compound & space group & theory & result & lab value \\
\hline
A15 GaMo₃ & Pm3̄n & HSE06 & unit-cell edge length a 4.908 Å & a = 4.943 Å (β-W type) \\
LaTe3 & Cmcm & revPBE+D3 & unit-cell edge length a 4.348 Å; lattice parameter b 25.610 Å; c lattice constant 4.360 Å & a = 4.405, c = 4.42 Å (on the paper's own axes) \\
In₄P₆S₁₈ & P2₁/c & HSE06+D3 & unit-cell edge length a 6.685 Å; lattice parameter b 10.429 Å; c lattice constant 18.030 Å; β 107.66 deg & - \\
Nd₁₀OSe₁₄ & I4₁/acd & r²SCAN & unit-cell edge length a 15.727 Å; c lattice constant 20.797 Å & a = 15.598, c = 20.629 Å (293 K, diffraction) \\